According to rVV10, CTe2 [P-3m1] has a density of electronic states g(E) within roughly 0.2 eV on either side of the Fermi level of 0.698 states/eV per atom, a mean Fermi speed of 6.139 10⁵ m/s and a total energy with respect to the Ibam structure of 264.9 meV atom⁻¹. At the HISS level, NbSnPtTe6 [R3] (+1% biaxial strain in the (0001) plane) (remark: doubtful) shows a density of electronic states g(E) within roughly 0.2 eV on either side of the Fermi level of 0.344 states/eV per atom. At the v2-sregTM level, trigonal Co$_{5}$Ir$_{2}$Ni$_{3}$ [P3m1, No. 156] shows a density of electronic states g(E) within roughly 0.2 eV on either side of the Fermi level of 1.087 states/eV per atom, an electron spin polarization in an energy window around E$_{F}$ of -36.44 % and a maximum atom-resolved spin moment of 1.796 μ_B. According to vdW-DF2, SnV2S5Te [P3m1] (+1% biaxial strain in the (0001) plane) has a density of electronic states g(E) within roughly 0.2 eV on either side of the Fermi level of 0.331 states/eV per atom, an electron spin polarization in an energy window around E$_{F}$ of 37.57 %, a maximum atom-resolved spin moment of 1.217 μ_B, a ΔE vs. the undeformed cell of 1.937 meV atom⁻¹ and an average in-plane stress (σ$_{xx}$ + σ$_{yy}$)/2 (tensile > 0) of 1.377 GPa. According to r2SCAN meta-GGA, hexagonal Cu$_{2}$GaLa [P6$_{3}$/mmc, No. 194] (remark: doubtful) has a density of electronic states g(E) within roughly 0.2 eV on either side of the Fermi level of 0.774 states/eV per atom. At the DFT (PBEsol) level, rhombohedral Co$_{4}$Sc$_{3}$V [R$\bar{3}$m, No. 166] shows a density of electronic states g(E) within roughly 0.2 eV on either side of the Fermi level of 0.778 states/eV per atom, an electron spin polarization in an energy window around E$_{F}$ of 32.87 % and a maximum atom-resolved spin moment of 0.665 μ_B. At the DFT (PBEsol) level, double perovskite MgO$_{6}$ReSr$_{2}$ shows a density of electronic states g(E) within roughly 0.2 eV on either side of the Fermi level of 0.416 states/eV per atom, an electron spin polarization in an energy window around E$_{F}$ of 60.13 % and a maximum atom-resolved spin moment of 0.668 μ_B. At the DFT (PBEsol) level, tetragonal AsIn$_{3}$Sb$_{2}$ [I4/mmm, No. 139] shows a density of electronic states g(E) within roughly 0.2 eV on either side of the Fermi level of 0.549 states/eV per atom. At the DFT (PBEsol) level, hexagonal AlIrU [P$\bar{6}$2m, No. 189] shows a density of electronic states g(E) within roughly 0.2 eV on either side of the Fermi level of 1.631 states/eV per atom, an electron spin polarization in an energy window around E$_{F}$ of 51.21 % and a maximum atom-resolved spin moment of 1.515 μ_B. As measured, AlIrU (P-62m) has an ordered moment of 0.93 μB (for U, neutron diffraction). According to r2SCAN meta-GGA, triclinic Cu$_{4}$PbZn [P$\bar{1}$, No. 2] has a density of electronic states g(E) within roughly 0.2 eV on either side of the Fermi level of 0.274 states/eV per atom. According to TPSS, tetragonal HfNi$_{2}$Si$_{2}$ [I4/mmm, No. 139] (uniaxially strained by -0.5% along [110]) has a density of electronic states g(E) within roughly 0.2 eV on either side of the Fermi level of 0.521 states/eV per atom. At the HSE06 hybrid DFT level, rhombohedral Mn$_{4}$Pt$_{3}$ [R3, No. 146] (remark: not the ground state) shows a density of electronic states g(E) within roughly 0.2 eV on either side of the Fermi level of 0.397 states/eV per atom, an electron spin polarization in an energy window around E$_{F}$ of -29.09 % and a maximum atom-resolved spin moment of 4.405 μ_B.